{"formula": "rhombohedral CdPtF6", "sg": "No. 148", "xc": "DFT (PBE)", "lattice constant a [Å]": 5.307, "lattice constant c [Å]": 14.64, "experimental value": "a = 5.116 Å (single crystal, X-ray diffraction)"}
{"formula": "monoclinic LaYTa2O8", "sg": "No. 5", "xc": "DFT (PBEsol)", "hole mass (harmonic mean over directions) [m_e]": 2.086}
{"formula": "tetragonal GeSiO4", "sg": "No. 113", "case": "Sb_Ge defect, 1 in 4", "xc": "vdW-DF-cx", "remark": "doubtful: it includes the strain energy of another functional's geometry", "substitution energy [eV]": 3.49}
{"formula": "2H-WS2", "case": "two-dimensional crystal, 4 layers", "xc": "DFT-LDA", "ionization energy [eV]": 5.31, "experimental value": "WS2 (R3m): ionisation energy 5.74 eV (film, 1 layer)"}
{"formula": "HfZrSe2Te2", "case": "two-dimensional crystal", "xc": "SevenNet-0 (machine-learned potential)", "remark": "doubtful: the cell and its end members may not have kept one structure", "energy of mixing from HfSeTe and ZrSeTe as such sheets [meV/atom]": -0.192}
{"formula": "tetragonal Ga4NAs3", "sg": "No. 121", "xc": "r2SCAN meta-GGA", "remark": "doubtful: the gap is so narrow that the bands may be inverted", "mean electron mass [m_e]": 0.03}
{"formula": "YAl2Si2", "sg": "P-3m1", "case": "(11-20) surface, 10.4 Å film", "xc": "RPBE", "remark": "doubtful: it includes the strain energy of another functional's geometry", "surface energy [J/m2]": 0.94}
{"formula": "orthorhombic WMo(100) surface", "sg": "No. 65", "case": "6.3 Å film", "xc": "PET-MAD-S 1.6 (machine-learned potential)", "surface energy [J/m2]": 3.80}
{"formula": "monoclinic AgCuAl2", "sg": "No. 8", "xc": "PET-OMAD-S (machine-learned potential)", "lowest optical phonon at the zone centre (negative if imaginary) [cm⁻¹]": 126.2}
{"formula": "tetragonal Au3CuIn2", "sg": "No. 99", "xc": "DFT (PBEsol)", "remark": "without LO-TO splitting", "top optical phonon [cm-1]": 172}
{"formula": "Pt", "case": "neutral H_i defect, 27-atom cell", "xc": "DFT-LDA", "remark": "doubtful", "density of states within about 0.4 eV of the Fermi level [states/eV per atom]": 1.440}
{"formula": "tetragonal Zn4TeSe2S", "sg": "No. 111", "xc": "Stillinger-Weber (force field)", "volume [Å³/atom]": 23.6}
{"formula": "rutile VO2", "sg": "P42/mnm", "xc": "DFT (PBE)", "density of states within about 0.2 eV of the Fermi level [states/eV per atom]": 0.509, "spin polarisation near the Fermi level [%]": 96.35, "largest spin moment on one atom [μB]": 0.833}
{"formula": "trigonal Ga2InN3", "sg": "No. 164", "case": "Cd_In defect, 1 in 4", "xc": "DFT (PBEsol)", "remark": "doubtful", "net spin moment of the cell [μB]": 0.001, "largest spin moment on one atom [μB]": 0.000}
{"formula": "monoclinic KNbO3", "sg": "No. 6", "case": "Re_Nb defect, under +2.25% of biaxial strain in the (001) plane, 1 in 6", "xc": "DFT-LDA", "remark": "doubtful", "lattice constant a [Å]": 3.878, "mean distance from the doped site to its 6 nearest neighbours [Å]": 1.922}
{"formula": "rock-salt ZrC(001) surface", "case": "11.7 Å film", "xc": "DFT (PBE)", "remark": "doubtful: it includes the strain energy of another functional's geometry", "surface energy [J/m2]": 1.58, "experimental value": "ZrC (Fm-3m): mean surface energy 0.9 J/m²"}
{"formula": "Mn3Sn", "sg": "P63/mmc", "case": "(0001) surface, 4.2 Å film", "xc": "r2SCAN meta-GGA", "net moment [μB/atom]": 2.67}
{"formula": "Hf2CO", "sg": "R-3m", "case": "(10-10) surface, 5.6 Å film", "xc": "SevenNet-0 (machine-learned potential)", "surface energy [J/m2]": 2.07}
{"formula": "monoclinic Ga5As4Sb", "sg": "No. 8", "case": "P_As defect (site 3 of 4), 1 in 12", "xc": "DFT (PBEsol)", "substitution energy [eV]": -0.12}
{"formula": "HfSnS2Se2", "sg": "P2/m", "xc": "PBE+D3(BJ)", "bulk modulus [GPa]": 35}
{"formula": "hexagonal TaMoC2", "sg": "No. 187", "case": "Nb_Ta defect, 1 in 9", "xc": "DFT (PBE)", "density of states within about 0.4 eV of the Fermi level [states/eV per atom]": 0.468}
{"formula": "H-LaBO3(010) surface", "sg": "No. 11", "case": "5.1 Å film", "xc": "DFT (PBE)", "mean distance to the nearest neighbour [Å]": 1.567, "distance between the film's outermost nuclei [Å]": 4.626, "shortest distance between two atoms [Å]": 1.349}
{"formula": "4H-SnS2", "case": "two-dimensional crystal, 2 layers", "xc": "PBE+D3(BJ)", "ionization energy [eV]": 6.72, "experimental value": "SnS2 (P-3m1): ionisation energy 6.54 eV"}
{"formula": "tetragonal MnFeNi2(110) surface", "sg": "No. 123", "case": "7.4 Å film", "xc": "DFT (PBE)", "density of states within about 0.2 eV of the Fermi level [states/eV per atom]": 0.862, "spin polarisation near the Fermi level [%]": -49.99, "largest spin moment on one atom [μB]": 3.946}